Computed values

According to PBE, the (010) surface of TiMo2 [Fmmm] (4.6 Å film) has a vacuum work function of 4.48 eV.
In experiments on bulk Zn2Na2S3 (C2/c), the band gap is 3.6 eV (powder, diffuse reflectance). According to HSE06@PBE, Zn2Na2S3(010) surface [P2_1/c, #14] (3.5 Å film) has a calculated Eg^dir of 3.647 eV.
According to r2SCAN, a neutral missing F atom (VF) in tetragonal MgF2 (24-atom cell, Mg-rich) has an E_form of 1.55 eV.
At the PBEsol level, layered TiLiO2(11-20) surface [R-3m, #166] (5.8 Å film) shows an electronic DOS in a window of about ±0.2 eV centered on the Fermi energy of 0.351 states/eV per atom.
According to rVV10, a neutral Ga-on-Al antisite (GaAl) in AlGaInAs3 [P3m1, #156] (24-atom cell) has a calculated energy of the lowest unoccupied state relative to the highest occupied state of 0.000 eV.
Experiment gives SiC (cubic, F-43m) a smallest direct gap of 6.0 eV (300 K). According to SCAN, 2H-SiC has a calculated Eg^dir of 4.460 eV.
According to PBEsol, CuNiTi(110) surface [I4mm, #107] (6.6 Å film) has an electronic DOS in a window of about ±0.2 eV centered on the Fermi energy of 0.778 states/eV per atom.
According to r2SCAN, ordered Sb2Se2.5S0.5 [Pmn2_1, #31] has an electron effective mass of 0.41 m0.
At the WC level, a neutral missing Nb atom (VNb) (site 4 of 4) in Nb2TaP3 [Cm, #8] (36-atom cell, from the pure elements) (remark: doubtful: it includes the strain energy of another functional's geometry) shows an E_form of 4.64 eV.
At the MACE-MPA-0 (machine-learned potential) level, the (110) surface of HfTaSi [Fmmm] (8.9 Å film) shows an E_surf of 2.04 J/m2.
According to LDA, a two-dimensional structure of ordered W0.5Mo0.5O3 [Pmn2_1, #31] (1 layer) (remark: doubtful: it includes the strain energy of another functional's geometry) has an E_form of -2.26 eV/atom.
At the PBE level, a Zn substitutional on Y (ZnY) in AlYIn2N4 [Pm, #6] (1 in 4) (remark: doubtful: it includes the strain energy of another functional's geometry) shows a ΔE_sub of 4.48 eV.
According to rigid-ion Morse (force field), ordered Mg0.8Zn0.2O(100) surface [C2/m, #12] (4.3 Å film) has an E_surf of 3.00 J/m2.
At the PBE0@PBE level, a two-dimensional structure of ordered MoS1.5Te0.5 (remark: doubtful) shows an ionization potential (IP) of 5.59 eV.
According to HSE06, GaKF4(100) surface [I-4m2, #119] (7.4 Å film) (remark: doubtful: the result may owe much to the strain of another method's geometry) has a calculated Eg^dir of 7.355 eV.
According to PBE, the (10-10) surface of HfTi2N3 [P-3m1] (8.0 Å film) has a vacuum work function of 4.08 eV.